Simulation summary

r²SCAN0 gives hexagonal CeCo3B2 (P6/mmm, #191) a net magnetization of 0.02 Bohr magnetons per atom.
DFT-HSE06 gives scheelite-type barium molybdate (I41/a, #88) (remark: the highest polar mode's) a transverse optical phonon frequency at the Γ point of 829 cm⁻¹.
r²SCAN+rVV10 gives orthorhombic yttrium fluoride (Pnma, #62) a cohesive energy E_coh of 6.29 eV per atom. In experiments on YF3 (Pnma), the cohesive energy is 6.14 eV per atom (heats of formation).
HSEsol predicts that MnBr2 (P-3m1) has a calculated smallest direct band-gap energy Eg,dir of 4.58 eV. When MnBr2 (P-3m1) is measured, the band gap is 5.1 eV (film, 2 layers, 1.7 K, scanning tunnelling spectroscopy).
PBE0 predicts that trigonal CaZn2N2 (P-3m1, #164) (r²SCAN-relaxed geometry) has a calculated band gap Eg of 2.55 eV. As measured, it has a band gap of 1.9 eV (crystalline CaZn2N2, powder, 300 K, optical absorption).
PBE+D3 gives Li2Pt3B (P4332) a cell volume per atom of 12.8 Å3/atom. As measured, it has a volume of 12.84 Å³/atom (diffraction).
BLYP predicts that brownmillerite-type dicalcium ferrite has a ΔEf of -2.24 eV per atom. When it is measured, the formation enthalpy is -2124.2 kJ/mol (298 K).
HSEsol gives tetragonal yttrium phosphate an a-axis lattice constant of 6.852 Å and a unit-cell parameter c of 5.973 Å. Experiment gives YPO4 (I41/amd) a = 6.88, c = 5.98 Å (xenotime, zircon type).